Calculated properties

According to r2SCAN, Ba₃BiO (Pm3̄m) has a total magnetic moment per atom of 0.00 μB/atom.
At the rev-vdW-DF2 level, InGa₃Se₂S₂ (P3m1) shows a ΔHf of -0.57 eV atom⁻¹.
According to G0W0 from r²SCAN (with r²SCAN's spin-orbit coupling added), Na5CaSnSb (P-6m2) has a theoretical Eg^dir (G0W0+SOC) of 0.78 eV and a theoretical difference between the direct and fundamental band gaps (G0W0+SOC) of 0.00 eV.
At the r²SCAN+rVV10 level, CsCu₃Te₃ (Pm3̄n) shows a ΔHf of -0.41 eV atom⁻¹.
At the r2SCAN level, HoPdPb (P6̄2m) shows a volume of 22.4 Å^3/atom.
At the r²SCAN+rVV10 level, Zr₂AsTe₂ (R3̄m) shows a mass density of 6.50 g/cm³, a decomposition energy (negative if stable) of -18 meV per atom, a cohesion energy of 5.20 eV atom⁻¹ and a DOS(EF) of 0.34 per eV per atom.
At the r2SCAN level, Sc₂TcOs (Fm3̄m) shows a mass density of 9.43 g/cm³, a decomposition energy (negative if stable) of 216 meV per atom, a cohesion energy of 5.80 eV atom⁻¹ and a DOS(EF) of 1.08 per eV per atom.
At the r2SCAN level, BaNi₂Ge₂ (I4/mmm) shows a theoretical band gap of 0.00 eV.
According to a calculation of effective masses (r²SCAN on HSE06+D3's structure, without spin-orbit coupling), WMo2Te6 (Cm) has an avg. mh* of 1.55 m_0, an electron DOS mass of 1.47 m_0, an electron effective mass in the lightest direction of 0.39 m_0, an electron effective mass in the heaviest direction of 0.50 m_0, a splitting between the lowest and next conduction bands at the conduction band minimum of 0.68 eV and a m*_DOS,h of 2.13 m_0.
At the r2SCAN level, Y2Ti3O9 (P21/m) shows a volume of 11.9 Å^3/atom.
At the r²SCAN+rVV10 level, Li₂SnGeS₄ (Cm) shows a decomposition energy (negative if stable) of 16 meV per atom.
According to an independent-particle absorption spectrum (r²SCAN, shifted to HSE06's gap), Na₇SbS₆ (R3) has an electronic contribution to the relative permittivity at the independent-particle level of 3.81, an IPA birefringence Δn(0) in the static limit of 0.016, a static refractive index in the independent-particle approximation of 1.95, a spread in the absorption edge across light polarizations of 0.27 eV and a theoretical absorption onset relative to the band gap of 0.59 eV.
At the r²SCAN+rVV10 level, GeCl2 (R-3) shows a mass density of 2.86 g/cm³ and a cohesion energy of 3.13 eV atom⁻¹.
At the r2SCAN level, rhombohedral perovskite HgTiO₃ (R3c) shows a ΔHf of -2.09 eV atom⁻¹.
According to r2SCAN, CaPd2H2 (P6/mmm) has a total magnetic moment per atom of 0.00 μB/atom.
At the r2SCAN level, InSnO₂ (I4/mmm) shows a total magnetic moment per atom of 0.00 μB/atom.
At the r2SCAN level, BiTaO₄ (C2/c) shows a volume of 13.2 Å^3/atom. When BiTaO4 (Pnna) is measured, the volume is 13.72 Å³/atom (diffraction).
According to r2SCAN, La₂HgS₂Br₄ (C2/m) has a theoretical band gap of 2.69 eV.
At the r2SCAN level, Ca₂Al₃O₆ (I4̄3m) shows a volume of 16.5 Å^3/atom.
At the r²SCAN+rVV10 level, Ra₂SbI (R3̄m) shows a mass density of 5.91 g/cm³, a decomposition energy (negative if stable) of -19 meV per atom and a cohesion energy of 3.45 eV atom⁻¹.
According to r²SCAN+rVV10, NaAlGeSe₄ (I222) has a total magnetic moment per atom of 0.00 μB/atom.
At the r2SCAN level, Os2O3Cl2 (Pmmm) shows a volume of 21.0 Å^3/atom.
At the r2SCAN level, Ba₃Ge₂C₆H₃ (R3m) shows a volume of 16.3 Å^3/atom.
At the r²SCAN, for the best-conducting or the mean polarisation level, Na₈PdBi₇Sb₂ (Pm) (wavelength: 633, thickness: 10) shows an energy of the first plasmon for the polarisation of highest conductivity or averaged over polarisations of 3.62 eV.
According to r²SCAN+rVV10, α-Mg₃Bi₂ has a hole effective mass in the heaviest direction of 1.05 m_0, an energy separation between the highest and second-highest valence bands at the VBM k-point of 0.33 eV, a minimum interband spacing to the next-higher band over near-edge electron states of 1.04 eV, a closest approach in energy of the top valence band to the next lower band around the VBM of 0.22 eV, an average effective mass of the heavier carrier of 0.20 m_0 and a contrast in directionality between electrons and holes of 7.9.
According to r2SCAN, NaAl(SO₄)₂ (R3̄) has a ΔHf of -1.99 eV atom⁻¹.
According to r2SCAN, NaCuIn₂S₄ (I4̄) has a mass density of 3.88 g/cm³ and a decomposition energy (negative if stable) of 52 meV per atom.
According to PBEsol, Li₂PdAu (P4/mmm) has an electrical resistivity due to phonon scattering at 300 K along the least resistive direction, with spin-orbit interaction of 3.71 μΩ-cm, an electrical resistivity anisotropy ratio (max/min) including spin-orbit coupling of 1.71, an electrical resistivity due to phonon scattering at 77 K in the Ziman approximation, with spin-orbit interaction of 0.71 μΩ-cm, a temperature coefficient of the phonon-limited resistivity at 300 K with spin-orbit coupling of 0.379 % per K, a Drude electron collision time at 300 K with spin-orbit effects included of 24.8 fs and a Drude plasma frequency ωp from PBEsol with SOC of 6.77 eV.
According to an optimally tuned hybrid (PBE-based), Sr2AlSbO6 (Fm-3m) has a tuned percentage of short-range HF exchange of 28.7 % and a Wannier spread Ω of the orbital used for tuning of 1.08 Å².
At the HSE06 level, ZnNbVO6 (Cm) shows a theoretical band gap of 3.78 eV.
At the r²SCAN+rVV10 level, Li₂Ge₃SiTe₅ (P3m1) shows a theoretical band gap of 0.46 eV.
According to r2SCAN, LiBa₂OsO₆ (Fm3̄m) has a theoretical band gap of 0.00 eV.